formula, symmetry, system, method, remark, result, experiment
SiO2 glass, -, "reaction Si-O + CH3OH → Si-OCH3 + H-O of one molecule with one Si-O bond, prior to exposure to the molecule, single site chosen for low TS energy: bond length 1.64 Å, attacked Si bound to 4 O, leaving O bound to 2 Si at 128° to the bond", r2SCAN+rVV10, a learned potential made the glass, Bader charge of the attacked Si 3.25 e; Bader charge of the leaving O -1.62 e, -
gas-phase dissociative ionization e⁻ + PdCp(allyl) → Pd(allyl)⁺ + Cp + 2 e⁻, -, -, ωB97M-V//ωB97X-D3(BJ), not checked against measurements, thermochemical threshold energy at 0 K 9.37 eV, -
"amorphous mixed oxide of indium, gallium and zinc in the atomic proportions 4:2:3", -, "O atom (bonded to 2 In and 2 Zn; 2.77 Å from the defect) at interstitial H (charge -1; as H on metal; nearest metals In at 1.8 Å, Zn at 2.3 Å, In at 2.8 Å, Zn at 3.0 Å and Zn at 3.1 Å)", r2SCAN, "not checked against measurements; a learned potential made the glass; usually not the lowest form at this charge; without the cell's charged background, about 0.2 eV higher per unit of positive charge; with the core hole its sign may differ", initial-state O 1s binding-energy shift (relative to its element's mean in the defect-free film) -0.74 eV; initial-state O 1s binding-energy shift (relative to the same atom without the defect) -0.40 eV, -
O atom adsorbed on bare ZrN(100), -, areal density of adsorbates: 0.73 nm⁻², vdW-DF2, a bond of the surface opens, shortest bond from adsorbate O to surface Zr 1.81 Å, -
electron-induced dipolar dissociation of gaseous Sb(SH)2 into Sb(SH)⁺ and SH⁻, -, -, B2GP-PLYP-D3(BJ)//ωB97X-D3(BJ), not checked against measurements, thermochemical threshold energy at 0 K 8.06 eV, -
amorphous Zn2SiO4, -, "reaction Si-O + H2O → Si-OH + H-O of one molecule with one Si-O bond, at one 1.62 Å bond picked for a low transition state, with the attacked Si bonded to 4 O, and the leaving O to 1 Si and 2 Zn at angles of 95° and 142° to the bond", PBE0-D3(BJ) on r2SCAN+rVV10 geometries, a learned potential made the glass, "calculated gap of the cell at Γ (before the molecule comes) 4.84 eV; calculated gap of the cell at Γ (with the molecule beside it, before it reacts) 4.89 eV", -
"amorphous mixed oxide of indium, gallium and zinc in the atomic proportions 2:2:1", -, "O atom (bonded to 2 In and 2 Zn at 1.94 to 2.15 Å), melt-quench model no. 8, without defects", r2SCAN, such values missed their lab check; a learned potential made the glass, quadrupole coupling C_Q of ¹⁷O -2.69 MHz; field-gradient asymmetry η 0.77, -
C substituting for Si at the coincidence interface of tetragonal WSi2(110) with Si-terminated 3C-SiC(111), -, "one solute atom per 0.71 nm², matched at 4:9 surface cells, rotated by 0.2°, SiC strained by -1.7% and -2.5%", r2SCAN, "this method missed its lab check; an idealized interface, with no sites tried inside the SiC; a lower, rearranged form isn't counted; may not be fully relaxed", Rice-Wang change in the work of separation per solute atom (negative if embrittling) (solute on the WSi2 fracture surface) -0.14 eV; change in the work of separation per area (solute on the WSi2 fracture surface) -0.03 J/m², -
amorphous oxide of In and Zn in the atomic ratio 1:5, -, "O atom (bonded to 1 In and 2 Zn at 1.88 to 2.09 Å), melt-quench model no. 1, without defects", r2SCAN with semicore states, such values missed their lab check; a learned potential made the glass, quadrupole coupling C_Q of ¹⁷O 3.77 MHz, -
pristine W(110), -, "reaction HfCl4 → HfCl3* + Cl* at a full inhibitor layer of butyltrihydroxysilane (bound by Si(nBu)(OH)3 → SiC4H11O3* + ½ H2; 5.4 per nm²), less one molecule per cell,, 1.48 nm² surface unit cell", rev-vdW-DF2//r2SCAN+rVV10, "not checked against measurements; the inhibitors move aside, over an unknown barrier; the reference layer relaxed to a lower form; the top may be a constrained point on the way into the layer", "transition-state energy (relative to the separated reactants) 1.98 eV; shift of the transition-state energy by the inhibitor (inhibited less uninhibited surface, each at its best site) 4.60 eV", -
"amorphous mixed oxide of indium, gallium and zinc in the atomic proportions 3:1:2", -, "O atom (bonded to 2 In and 1 Ga; 2.95 Å from the defect) at interstitial H (charge -1; as H on metal; nearest metals In at 1.7 Å, Ga at 2.9 Å, In at 3.0 Å, In at 3.4 Å and In at 3.4 Å)", r2SCAN, such values missed their lab check; a learned potential made the glass; usually not the lowest form at this charge, quadrupole coupling C_Q of ¹⁷O 5.48 MHz; field-gradient asymmetry η 0.44, -
4H-CSi, -, "silicon self-interstitial (Si_i), total magnetic moment 1 μB for q = -1 and 0 μB for q = -2", r2SCAN, one charge is never the lowest (negative U); such energies were too low in their lab check, vertical photoionization energy (electron release from charge -2) 0.58 eV; vertical emission energy if radiative (hole capture at charge -2) 2.03 eV, -
"bare CoSi2(111), ending in a Si-Co-Si trilayer", -, "reaction MoO2Cl2 → MoO2Cl* + Cl*, 1.10 nm² cell", rev-vdW-DF2//r2SCAN+rVV10, r2SCAN+rVV10 missed its lab check on barriers; a higher saddle may lie on the way; other bonds change too, transition-state energy (relative to the separated reactants) -2.55 eV, -
the reaction CH3CH2OH* → CH2CH2OH* + H* on Mo(110) precovered with 10.7 F per nm², -, 1.12 nm² cell, harmonic transition-state theory on optB88-vdW//rev-vdW-DF2, "the same calculation in rev-vdW-DF2 missed its lab check on clean surfaces' barriers; the layer has a lower arrangement that the search missed; the layer rearranges into a higher form than its reference, and a lower one may exist; any barrier to entering the layer is left out", "log10 of the reaction probability per collision from the gas (300 °C, if the layer doesn't block it) -1.9", -
aqueous cleavage of the Si-Si bond of SiH3-SiH3 (a cluster model of silicon) by F⁻, -, "extra explicit waters: 3, etchant: 1 M, mechanism: associative", ωB97M-V/SMD//B3LYP-D4, this method missed its lab check, electronic energy of the product complex relative to the separated reactants -91.9 kJ/mol, -
"first transition state in the aqueous cleavage of the Si-Si bond of SiH-Si at a corner of a ten-atom cage cut from silicon and capped with H, as on a (111) face (a cluster model of silicon) by F⁻", -, "3 further explicit waters, etchant at 1 mol/L, associative path; at this point: Si-F forms", B3LYP-D4/C-PCM, -, Si-Si distance (bond to the leaving group) 2.396 Å; magnitude of the imaginary frequency 87 cm-1; Si-F distance (forming bond) 2.414 Å; angle between the forming bond and the bond to the leaving group 179 degrees, -
amorphous phase of InGaZnO4 (270 K/ps quench), -, "O atom (neighbours Ga at 1.88 Å (which has 4 O), In at 2.18 Å (6 O), In at 2.26 Å (5 O), In at 2.29 Å (5 O); 2.72 Å from the defect) at an O vacancy (charge 0; the missing O was bonded to 2 In and 2 Zn; nearest metals Zn at 1.5 Å, Zn at 1.9 Å, In at 1.9 Å, In at 2.4 Å and Ga at 3.5 Å), 1 eV line broadening, absolute energy scale set by the measured peak of ZnO", r2SCAN with half a core hole, not checked against measurements; a learned potential made the glass, peak cross-section of the O K-edge absorption (1st of 2 peaks) 0.92 Mb; peak cross-section of the O K-edge absorption (2nd of 2 peaks) 1.35 Mb, -
a free-standing (101) film of 8 cation layers cut from polar orthorhombic (Pca21) Hf0.5Zr0.5O2, -, "polar axis c, Hf and Zr in alternate planes, with 1 × (F⁻ added on the positive face and H⁺ added on the negative face) per 37 Å² cell", r2SCAN+rVV10, not checked against measurements, change from the bulk in the spacing between cation layers 1 and 2 (counted from the polarization's positive face) -8.5 %; change from the bulk in the spacing between cation layers 2 and 3 (counted from the polarization's positive face) 0.7 %; change from the bulk in the spacing between cation layers 3 and 4 (counted from the polarization's positive face) 0.0 %; change from the bulk in the spacing between cation layers 4 and 5 (counted from the polarization's positive face) 0.5 %; change from the bulk in the spacing between cation layers 5 and 6 (counted from the polarization's positive face) -1.9 %; change from the bulk in the spacing between cation layers 6 and 7 (counted from the polarization's positive face) 4.9 %, -
amorphous Ga2O3, -, "O atom (bonded to 3 Ga at 1.82 to 1.95 Å) (the higher in coupling of 2 such), defect-free, quenched sample 2", r2SCAN with semicore states, such values missed their lab check; a learned potential made the glass, quadrupole coupling C_Q of ¹⁷O 5.83 MHz, -
Ru(0001) + adatom, -, "reaction RuCl2(CO)2* + CO(g) → RuCl2(CO)3* at the added Ru atom (originally bonded to 3 Ru), surface unit cell of 1.57 nm²", r2SCAN+rVV10, not checked against measurements; a ligand lies nearer to the terrace than to the adatom; a state may be metastable; its electronic state is in doubt, reaction energy of the ligand's uptake -1.44 eV, -
Ge4La3Li4, Immm, "axes labelled in order of increasing length, a to c", r2SCAN, -, lattice constant a 4.520 Å; lattice constant b 6.976 Å; lattice constant c 15.024 Å, "a = 4.512, b = 6.933, c = 15 Å (single crystal, 200 K, single-crystal X-ray diffraction, on the paper's own axes)"
Si-terminated IrSi(011) slab (axes b < a < c) carrying adsorbed PO, -, -, rev-vdW-DF2, this method missed its lab check, "formation energy (against H2O(g), PH3(g) and H2(g)) -1.91 eV", -
"clean, 2×1-reconstructed (001) face of silicon", -, "band of the bend of SiH bonded to three Si (2 modes per cell) at the reacting site after the step GeH4(g) → GeH3* + H* (at the two atoms of one dimer (bare Si and bare Si)), 2.4 nm² supercell", PBEsol, "not checked against measurements; the product may have lower forms; rough, from few k-points", "infrared intensity (per cell, summed over both in-plane directions) 500 km/mol", -
the product complex of the gas-phase abstraction TiBr4 + H → TiBr3 + HBr, -, doublet, ωB97X-D3(BJ), -, Ti-Br distance (bond that the reaction breaks) 2.63 Å; Ti-Br Mayer bond order (bond that the reaction breaks) 0.46; H-Br distance (bond that the reaction forms) 1.43 Å; H-Br Mayer bond order (bond that the reaction forms) 0.92, -